Calculated properties

DFT-PBEsol run on Ta5Mn4Ni (P4/mmm), at 16 GPa finished: volume = 13.1 Å³ per atom
DFT-PBEsol run on In2Au (Fm-3m, #225), -0.75% [111] uniaxial strain finished: volume = 23.3 Å³ per atom [experimental value: unstrained In2Au (Fm-3m): volume 22.91 Å³/atom (diffraction)]
DFT-PBEsol run on SrCu2PF8 (P-1) finished: volume = 14.3 Å³ per atom
HISS run on CoLaSb (I41md, #109) (remark: doubtful: it relaxed to a cell whose proportions differ from the given one's by over 8%) finished: volume = 23.4 Å³ per atom
DFT-r2SCAN run on L12 InAg3, +2.4% [110] uniaxial strain finished: volume = 18.5 Å³ per atom [experimental value: unstrained InAg3 (Pm-3m): volume 17.79 Å³/atom (diffraction)]
DFT (LDA) run on pyrite-type PbO2 (Pa-3), +1% uniaxial strain along [111] finished: volume = 12.7 Å³ per atom [experimental value: unstrained PbO2 (P42/mnm): volume 13.87 Å³/atom (diffraction)]
PET-MAD-S 1.6 (machine-learned potential) run on SrSiF6 (R-3) (remark: doubtful: it relaxed to a cell whose proportions differ from the given one's by over 8%) finished: volume = 13.7 Å³ per atom
DFT-HSE06 run on Zn2Cd4S3Te3 (Cm, #8), ε_biax = -1% in the (001) plane finished: volume = 27.6 Å³ per atom
SCAN run on RhV (P4/mmm, #123), P = 3 GPa finished: volume = 13.1 Å³ per atom [experimental value: RhV (P4/mmm) at ambient pressure: volume 13.58 Å³/atom (diffraction)]
DFT-r2SCAN run on chalcopyrite copper aluminum disulfide finished: volume = 18.3 Å³ per atom [experimental value: volume 18.57 Å³/atom (diffraction)]
DFT-r2SCAN run on Zr5C4 (R-3m, #166) finished: volume = 14.6 Å³ per atom
rev-vdW-DF2 run on PtBr2I2 (Cmmm, #65) finished: volume = 30.0 Å³ per atom